Simulation summary

tetragonal KNbO3 in P4mm, No. 99 by PBEsol => cell volume per atom 12.8 A^3/atom [experiment: volume = 12.98 Å³/atom (diffraction)]
cubic CuBC4N4 in P-43m, No. 215, +2.4% biaxial strain parallel to (111) by N12 => cell volume per atom 15.8 A^3/atom
hexagonal KCuTe in P63/mmc, No. 194 by rev-vdW-DF2 => cell volume per atom 28.9 A^3/atom [experiment: volume = 28.57 Å³/atom (diffraction)]
HgSe in R3m by r2SCAN => cell volume per atom 29.6 A^3/atom [experiment: HgSe (F-43m): volume = 28.15 Å³/atom (diffraction)]
orthorhombic MoAlB4 in Immm, No. 71 by BEEF-vdW => cell volume per atom 8.6 A^3/atom
Sn4Ge2SeS5 in Cm by LDA => cell volume per atom 22.1 A^3/atom
TiNH in F-43m by HSE12 => cell volume per atom 8.3 A^3/atom
orthorhombic Mg2BiAsO6 in Cmcm, No. 63 by r2SCAN => cell volume per atom 13.1 A^3/atom
rhombohedral MgLu2IrO6 in R-3, No. 148 by r²SCAN+rVV10 => cell volume per atom 11.5 A^3/atom
orthorhombic RuPdCuGa in Pmmm, No. 47 by PET-OMAD-S (machine-learned potential) => cell volume per atom 13.1 A^3/atom
PbH2CdO2Cl2 in P3m1 by PBEsol => cell volume per atom 16.2 A^3/atom
Hg2Zn4TeSSe4 in C2 by r²SCAN+D4+SOC => cell volume per atom 24.8 A^3/atom
monoclinic ZnPb2Br5Cl in Cm, No. 8 by PBEsol => cell volume per atom 29.6 A^3/atom
rhombohedral CdHg3S3Te in R3m, No. 160 by HSE06 => cell volume per atom 28.1 A^3/atom
rhombohedral NaSr2CsCl6 in R3, No. 146 by BLYP => cell volume per atom 35.4 A^3/atom
tetragonal SrAgSi in I-4m2, No. 119 by PBEsol => cell volume per atom 24.3 A^3/atom
orthorhombic KTlSe3 in Cmc21, No. 36 by PBEsol => cell volume per atom 28.1 A^3/atom
tetragonal Ta3ZrW2 in P4/mmm, No. 123, +3% uniaxial deformation along [001] by vdW-DF3-opt1 => cell volume per atom 17.9 A^3/atom
tetragonal MoNi6Zn in P4/mmm, No. 123 by MACE-MPA-0 (machine-learned potential) => cell volume per atom 11.7 A^3/atom
Rh2ZnMg in P4/mmm by MS-PBEl => cell volume per atom 14.2 A^3/atom
InGa2Al3Sb6 in P3m1 by r2SCAN => cell volume per atom 30.2 A^3/atom
TaV5 in C2/m by PBEsol => cell volume per atom 13.8 A^3/atom
rhombohedral Ta4W in R-3m, No. 166 by PBEsol => cell volume per atom 17.2 A^3/atom
rhombohedral Zr3Mo3N4 in R32, No. 155 by optB88-vdW => cell volume per atom 12.8 A^3/atom